At the PET-OMat-S (machine-learned potential) level, trigonal In₃AlGa₂As₃Sb₃ (P31m) shows a cell volume per atom of 30.1 Å³/atom.
According to LDA, the (112̄0) surface of hexagonal lithium antimonide (P6₃/mmc) (11.4 Å thick film) has a mean NN distance of 2.615 Å, a slab thickness between the outermost nuclei of 9.212 Å and a shortest interatomic distance d_min of 2.553 Å.
In experiments on Sr2MgWO6 (I4/m), the band gap is 3.6 eV (powder, diffuse reflectance). At the PBE level, cubic strontium magnesium tungstate (Fm3̄m) shows a calculated bandgap of 2.85 eV.
According to WC, Zn substituting for In (site 1 of 2) in InSc2N3 (Amm2) (1 in 4) (remark: doubtful: it includes the strain energy of another functional's geometry) has a ΔE_sub of 0.59 eV.
According to PBE, a (100) surface slab of SnBi (roughly 9 angstroms thick) has a lattice parameter a of 3.290 Å, a cell length b of 6.203 Å, a mean NN distance of 3.121 Å and a distance between the outermost atomic planes of 6.087 Å.
At the r2SCAN level, the (010) surface of monoclinic Ge₂BiSbTe₅ (Cm) (6.1 Å thick film) shows an electron affinity (EA) of 3.65 eV.
According to WC, the (110) surface of B2 nickel monoaluminide (10.1 Å thick film) (remark: doubtful: it includes the strain energy of another functional's geometry) has a specific surface energy of 1.77 J m⁻².
According to PBE, the (112̄0) surface of rhombohedral silver tin diselenide (R3̄m) (8.1 Å thick film) has a specific surface energy of 0.27 J m⁻².
According to PBE+D3, O incorporated on the N sublattice (ON) in tetragonal Ga₂NP (P4̄m2) (sublattice concentration 1/8) (remark: doubtful: it includes the strain energy of another functional's geometry) has a ΔE_sub of -1.67 eV.
At the PBE0@PBE level, the (010) surface of monoclinic Li₂AgBr₃ (C2/m) (18.0 Å thick film) shows an ionization potential of 7.19 eV.
According to PBE, tetragonal ordered Mg₀.₅Cd₀.₅O (P4/mmm) has a Hill-averaged shear modulus GH of 65.18 GPa, a polycrystalline Young's modulus (Hill) of 168.7 GPa, an excess enthalpy over a mechanical mixture of Fm3̄m CdO and Fm3̄m MgO of 147.3 meV/atom, a VRH Poisson's ratio of 0.294, a longitudinal sound speed in the polycrystalline material of 6.194 km s⁻¹ and a speed of sound (shear waves, polycrystal) of 3.345 km s⁻¹.
According to LDA, cubic ordered Hf₀.₇₅Ti₀.₂₅N (Pm3̄m) has a D(E) averaged from about 0.4 eV below to about 0.4 eV above EF of 0.372 states/eV per atom.